Computed values

At the HSE06 level, trigonal Li<sub>2</sub>ZrF<sub>6</sub> (remark: the highest of several in any direction) shows an ω<sub>LO</sub>(q → 0) of 627 cm⁻¹.
According to vdW-DF3-opt2, tetragonal AgInSe<sub>2</sub> has a lattice parameter along the a axis of 6.142 Å and a lattice parameter c of 11.914 Å. As measured, it has a = 6.102, c = 11.69 Å (chalcopyrite, 298 K).
At the r²SCAN level, Zn2P2S6 (space group C2/m) shows a lattice parameter along the a axis of 5.972 Å, a b lattice parameter of 10.347 Å, a lattice parameter c of 7.011 Å and an interaxial angle β of 106.36 °. As measured, it has a = 5.98, b = 10.347, c = 6.806 Å (295 K, powder XRD, on the paper's own axes).
At the optB88-vdW level, Cs<sub>2</sub>AgSbCl<sub>6</sub> double perovskite (space group Fm-3m, No. 225) shows a formation energy from the elements of -1.54 eV/atom.
At the MS2 level, skutterudite CoAs<sub>3</sub> shows a lattice parameter along the a axis of 8.149 Å. Measurements on it find a = 8.208 Å (D0_2).
According to optB88-vdW, NaCl-type LuN has a volume per atom of 13.4 A^3/atom. Measurements on it find a volume of 13.53 Å³/atom (diffraction).
According to r²SCANh, chalcopyrite AgInTe<sub>2</sub> has a calculated bandgap of 1.07 eV. In experiments on it, the band gap is 0.95 eV (photoconductivity).
According to revPBE+D3, thortveitite-type Mn2P2O7 (space group C2/m) (remark: D3 may have made this false; in its own antiferromagnetic order) has a magnetic moment per atom of 0.00 μB/atom.
According to RPA, Cl1 K1 (lattice parameters and atomic positions from r2SCAN+rVV10) has a bulk modulus of 21 GPa. Measurements on it find a bulk modulus of 17 GPa (sylvite, 298 K).
According to RPBE, Cd1 Ge2 Na2 S6 (space group Cc, No. 9) (remark: it relaxed far from the starting structure) has a lattice parameter along the a axis of 8.162 Å, a b lattice parameter of 12.940 Å, a lattice parameter c of 12.220 Å and an interaxial angle β of 100.61 °.
At the RPBE level, Mg1 Nb2 O6 (space group Pbcn, No. 60) shows a volume per atom of 12.0 A^3/atom. In experiments on it, the volume is 11.31 Å³/atom (diffraction).
According to vdW-DF-cx, half-Heusler MnPtSn (space group F-43m) has a volume per atom of 19.3 A^3/atom. In the lab, MnPtSn (F-43m) shows a volume of 20.48 Å³/atom (diffraction).
According to MS2, Cl1 Cr1 O1 (space group Pmmn, No. 59) has a formation energy from the elements of -1.92 eV/atom. In the lab, it shows a formation enthalpy of -139 kcal/mol.
At the vdW-DF3-opt2 level, Pd2ZrIn (space group Fm-3m) shows a lattice parameter along the a axis of 6.573 Å. In the lab, Pd2ZrIn (Fm-3m) shows a = 6.553 Å (polycrystal, powder X-ray diffraction).
At the RPBE level, cubic Laves phase HfMo<sub>2</sub> shows a volume per atom of 18.4 A^3/atom. Experiment gives it a volume of 18.13 Å³/atom (diffraction).
At the vdW-DF2 level, B1 Be4 (space group P4/nmm, No. 129) shows a bulk modulus of 139 GPa. In experiments on it, the bulk modulus is 123 GPa (298 K, adiabatic).
At the r²SCAN+rVV10 level, Ba2 O15 P5 Rb1 (space group Pc, No. 7) shows a calculated E<sub>g</sub> (direct) of 5.99 eV.
At the PBE+D3 level, epsilon-FeSi (space group P213) shows an isotropic shear modulus of 157 GPa, an E<sub>iso</sub> of 386 GPa, a ν (polycrystalline) of 0.230, a C11 of 427 GPa, a C12 of 144 GPa and a C13 of 144 GPa. Experimentally, it has a shear modulus of 116.5 GPa (ultrasonic interferometry with synchrotron X-rays), a Young's modulus of 310 GPa, a C11 of 346.3 GPa (single crystal, 6.5 K, ultrasonic pulse-echo) and a C12 of 112.9 GPa (single crystal, 292.8 K, ultrasonic pulse-echo).
According to GLLB-SC, B1 CaSe (lattice parameters and atomic positions from r2SCAN+rVV10) has a calculated E<sub>g</sub> (direct) of 4.96 eV. Measurements on it find a smallest direct gap of 4.9 eV (NaCl type, single crystal, 2 K, direct gap at X point).
According to r²SCAN-L, chalcopyrite MgSiP<sub>2</sub> (space group I-42d, No. 122) has a volume per atom of 20.6 A^3/atom. When it is measured, the volume is 20.65 Å³/atom (diffraction).
At the PBE level, Cd1 Cl2 (space group R-3m, No. 166) (remark: the highest of several in any direction) shows an ω<sub>LO</sub>(q → 0) of 221 cm⁻¹.
According to r²SCAN0, hcp Tc (space group P6<sub>3</sub>/mmc, No. 194) has a volume per atom of 13.8 A^3/atom. In the lab, it shows a volume of 14.30 Å³/atom (diffraction).
At the r²SCAN+D3 level, rock salt CaS shows a total (electronic + ionic) dielectric constant of 10.5. Experimentally, it has a static permittivity of 9.3.
According to LAK, Ca1 Mn2 O4 (space group Pbcm, No. 57) (remark: in its own antiferromagnetic order) has a magnetic moment per atom of 0.00 μB/atom.
According to PBEsol+U, Br2 Cu1 O2 Sr2 (space group I4/mmm, No. 139) (remark: on the crystal relaxed again in that, with a U of 7 eV on Cu) has a high-frequency dielectric constant ε<sub>∞</sub> of 5.35.
According to PBE0, CaF2 (space group Fm-3m) has a Debye characteristic temperature of 506 K. In experiments on CaF2 (Fm-3m), the Debye temperature is 474 K (fluorite, calorimetric).
According to BLYP, scheelite-type SrMoO<sub>4</sub> (space group I4<sub>1</sub>/a, No. 88) has a highest zone-center phonon frequency with LO-TO splitting of 867 cm⁻¹.
According to revPBE+D3, CrB-type NiB has a lattice parameter along the a axis of 2.890 Å, a b lattice parameter of 7.293 Å and a lattice parameter c of 2.942 Å. As measured, it has a = 2.93 Å (oC8, on the paper's own axes).
According to vdW-DF2, orthorhombic LaGaO<sub>3</sub> has a calculated bandgap of 2.73 eV. Measurements on it find a band gap of 4.4 eV.
According to LAK, CuAl2-type Mn<sub>2</sub>B has a site-resolved spin magnetic moment of Mn of 2.89 Bohr magnetons and a site-resolved spin magnetic moment of B of 0.00 Bohr magnetons.
According to HSE06+D3, rhombohedral Sb<sub>2</sub>Te<sub>3</sub> (space group R-3m, No. 166) has a formation energy from the elements of -0.13 eV/atom. Measurements on Sb2Te3 (R-3m) find a formation enthalpy of -56.5 kJ/mol, or -0.117 eV/atom (rhombohedral, 298 K).
At the PBE level, tetragonal Fe2B (space group I4/mcm) shows a volume per atom of 9.0 A^3/atom. When it is measured, the volume is 9.24 Å³/atom (diffraction).